Calculated properties

Compound, Space group, System, Method, Remark, Result, experiment
HT-clinoenstatite magnesium metasilicate, -, -, PBE+D3(BJ), -, energy of formation -2.90 eV per atom, "MgSiO3 (enstatite, Pbca): formation enthalpy -1550 kJ/mol (298 K)"
dizinc stannate, "Pbam, #55", biaxially strained by -0.5% in the (001) plane, PBEsol, -, calculated band gap 1.21 eV, -
RuCo4Ni2, "Cm, #8", -, LDA, doubtful: it includes the strain energy of another functional's geometry, energy of formation 0.09 eV per atom, -
Ti5MoN6, C2/m, -1.2% uniaxial strain along [001], PBEsol, -, volume 9.3 Å³ per atom, -
Mn5Cu3, "I4/mmm, #139", -, rSCAN, not the ground state; doubtful: it includes the strain energy of another functional's geometry, energy of formation 0.25 eV per atom, -
Cu6Ir3Pt, "P-6m2, #187", biaxially strained by +2.4% in the (0001) plane, PET-OMAD-S (machine-learned potential), -, volume 13.2 Å³ per atom, -
Mg3SeTe2, "Imm2, #44", -, PBEsol, -, volume 30.8 Å³ per atom, -
cubic barium dichloride, -, -, PET-MAD-S 1.6 (machine-learned potential), -, volume 32.9 Å³ per atom, volume 32.95 Å³/atom (diffraction)
Fe2Pt3Ni3, Pmm2, -, PBEsol, -, energy of formation -0.15 eV per atom, -
CuBiF4, "Cmmm, #65", -, PBEsol, without LO-TO splitting, top optical phonon 405 cm⁻¹, -
SnGe2Si, "Cm, #8", ordered Cm structure with 62% unlike-atom pairs, PET-MAD-S 1.6 (machine-learned potential), -, energy of formation 0.06 eV per atom, -
Zn6SSe5, "P3m1, #156", -, PET-MAD-S 1.6 (machine-learned potential), -, shear modulus (Hill average) 29.58 GPa; Young's modulus (Hill average) 76.70 GPa; elastic constant C11 104.5 GPa; elastic constant C12 45.41 GPa; elastic constant C13 35.65 GPa; elastic constant C33 122.8 GPa, -
GaAl2AsSb2, "Imm2, #44", at a pressure of 4.5 GPa, MACE-MPA-0 (machine-learned potential), -, lowest optical phonon at the zone centre (negative if imaginary) 65.00 cm⁻¹, -
SnGeSi2O8, "P1, #1", biaxially strained by +1.2% in the (001) plane, PET-OMAD-S (machine-learned potential), -, volume 15.6 Å³ per atom, -
YbTlSSe, "R3m, #160", -, MACE-MPA-0 (machine-learned potential), -, volume 25.8 Å³ per atom, -
CsCl-type MgSc, -, -1% axial strain in the [110] direction, PBEsol, -, lowest optical phonon at the zone centre (negative if imaginary) 263.4 cm⁻¹, -